Calculated properties

At the MACE-MPA-0+D3(BJ) (machine-learned potential) level, monoclinic Zn3HgCdS3Te2 [Cm, No. 8] (remark: without LO-TO splitting) shows an ω_max(Γ) of 304 cm^-1.

At the r2SCAN-L level, SbTe2Se3 [Pm] (remark: doubtful: the cell and its end members may not have kept one structure) shows a mixing energy relative to SbTe5 and SbSe5 in the P2/m structure of -38.77 meV/atom.

According to r²SCAN, orthorhombic Cd4BeSe3Te2 [Imm2, No. 44] (at p = 3 GPa) has a lowest optical-branch frequency at the BZ center (negative for an imaginary mode) of 20.67 cm^-1.

According to GGA-PBEsol, cubic Ni4PdSc [F-43m, No. 216] has a formation energy from the elements of -0.40 eV atom⁻¹.

At the r²SCAN level, rhombohedral Au3Sr2Ge [R-3m, No. 166] shows a V/N of 22.7 Å³ per atom.

According to r²SCAN, CaNi2P2 [I4/mmm] has a V/N of 14.1 Å³ per atom.

At the LDA level, LaCuSi [P63/mmc] (-4.5% uniaxial strain along [11-20]) shows a D(E) averaged from about 0.2 eV below to about 0.2 eV above E_F of 0.780 states/eV per atom.

At the HSE level, trigonal ordered ZnS0.5Se0.5 [P3m1, No. 156] ((0001) biaxial strain, ε = +1%) shows a computed E_g^dir of 2.666 eV.

At the rSCAN level, TiAl7 [Fm-3m] shows a D(E) averaged from about 0.2 eV below to about 0.2 eV above E_F of 0.615 states/eV per atom.

According to GGA-PBEsol, tetragonal Cr2La2O3Te2 [I4/mmm, No. 139] (remark: not the ground state) has a V/N of 18.2 Å³ per atom.

According to sX-LDA, tetragonal ZnCdMg2O4 [P-4m2, No. 115] ((001) biaxial strain, ε = +1%) has a computed band gap of 2.78 eV.

When unstrained WS2 (P63/mmc) is measured, the highest zone-centre phonon is 438.3 cm⁻¹ (powder, 300 K, infrared reflectance). At the rev-vdW-DF2 level, 2H-WS2 [P63/mmc] (+2.25% shear strain between [0001] and [1-100]) (remark: without LO-TO splitting) shows an ω_max(Γ) of 433 cm^-1.

According to GGA-PBEsol, trigonal AlGa2NP2 [P3m1, No. 156] has a Hill shear modulus of 48.41 GPa, a VRH Young's modulus of 124.8 GPa, a stiffness matrix element C11 of 157.9 GPa, a stiffness matrix element C12 of 68.38 GPa, a stiffness matrix element C13 of 55.44 GPa and a stiffness matrix element C33 of 216.3 GPa.

According to r²SCAN, tetragonal Zn2Sn3Mg3O8 [P4mm, No. 99] has a formation energy from the elements of -1.79 eV atom⁻¹.

At the GGA-PBEsol level, rhombohedral ZnGaIrCa [R3m, No. 160] shows a bulk elastic modulus of 72 GPa.

At the GGA-PBEsol level, rhombohedral Al4GaPSb4 [R3m, No. 160] shows a lowest optical-branch frequency at the BZ center (negative for an imaginary mode) of 35.59 cm^-1.

At the GGA-PBEsol level, tetragonal Ba4H4ICl3 [I4mm, No. 107] shows a stiffness matrix element C13 of 26.32 GPa, a stiffness matrix element C33 of 36.90 GPa, a stiffness matrix element C44 of 15.27 GPa, a VRH Poisson's ratio of 0.302, a longitudinal wave velocity of the polycrystalline aggregate of 3.430 km s⁻¹ and a speed of sound (shear waves, polycrystal) of 1.828 km s⁻¹.

According to GGA-PBEsol, Hg2InAlBr4 [Cm] has a lowest optical-branch frequency at the BZ center (negative for an imaginary mode) of 12.67 cm^-1, a relative permittivity ε_r (electronic contribution, averaged over directions) of 6.102 and a direction-averaged n(0) of 2.470.

At the r²SCAN level, tetragonal Ga2At3 [I4_1/amd, No. 141] shows a lowest optical-branch frequency at the BZ center (negative for an imaginary mode) of -46.65 cm^-1.

At the PET-MAD-S 1.6 (machine-learned potential) level, cubic CdPt4Ba [F-43m, No. 216] ((001) biaxial strain, ε = +1%) shows a V/N of 19.7 Å³ per atom.

At the HSE level, hexagonal CuLuGe [P6_3mc, No. 186] (remark: without LO-TO splitting) shows an ω_max(Γ) of 222 cm^-1.

At the GGA-PBEsol level, La3ScS6 [P3m1] shows a stiffness matrix element C13 of 55.28 GPa, a stiffness matrix element C33 of 66.67 GPa, a stiffness matrix element C44 of 41.98 GPa, a VRH Poisson's ratio of 0.390, a longitudinal wave velocity of the polycrystalline aggregate of 4.400 km s⁻¹ and a speed of sound (shear waves, polycrystal) of 1.868 km s⁻¹.

At the WC level, trigonal ScKSSe [P3m1, No. 156] (remark: doubtful) shows a hole effective mass (harmonic mean over directions) of 0.474 m₀.

At the GGA-PBEsol level, orthorhombic VRbTe3 [C222_1, No. 20] shows a density of 5.625 g/cm³, an average nearest-neighbor distance of 2.764 Å, a unit-cell parameter a of 7.562 Å, a unit-cell parameter b of 13.50 Å, a lattice parameter c of 6.005 Å and a mean Rb-site bond distance (CN = 12) of 3.812 Å.

At the r²SCAN level, Hg2SiGeSe2 [Pc] (remark: doubtful: it relaxed to a cell whose proportions differ from the given one's by over 8%) shows a formation energy from the elements of -0.02 eV atom⁻¹.

At the HSE12 level, monoclinic GaNaAs [C2/m, No. 12] (remark: without LO-TO splitting) shows an ω_max(Γ) of 270 cm^-1.

According to r²SCAN, cubic Sn3BaTe4 [Pm-3m, No. 221] has a V/N of 35.7 Å³ per atom.

At the GGA-PBEsol level, rhombohedral GeSb2Se2Te2 [R-3m, No. 166] ((10-10) biaxial strain, ε = +2%) shows a D(E) averaged from about 0.2 eV below to about 0.2 eV above E_F of 0.160 states/eV per atom, an E(ε) − E(0) of 6.066 meV/atom and a mean in-plane stress (negative in compression) of 1.740 GPa.

According to r²SCAN, tetragonal Zn4MgTe4S [I-4, No. 82] (remark: without LO-TO splitting) has an ω_max(Γ) of 278 cm^-1.

At the r2SCAN+D3(BJ) level, tetragonal AlLaLi2O4 [I-42m, No. 121] ((110) biaxial strain, ε = +2.4%) shows a computed band gap of 5.25 eV.

According to HSE, trigonal IrRbTe2 [P-3m1, No. 164] has a computed E_g^dir of 1.916 eV and a hole effective mass (harmonic mean over directions) of 0.697 m₀.

According to HSE, orthorhombic ZrMnCu2Te4 [Fmm2, No. 42] has a maximum site-projected spin moment of 4.625 μ_B.